{"formula": "Ca2CdP2", "sg": "No. 36", "xc": "DFT-r2SCAN", "theoretical band gap [eV]": 1.6, "measured": "optical gap = 1.98 eV (at an unstated temperature, by optical measurements)"}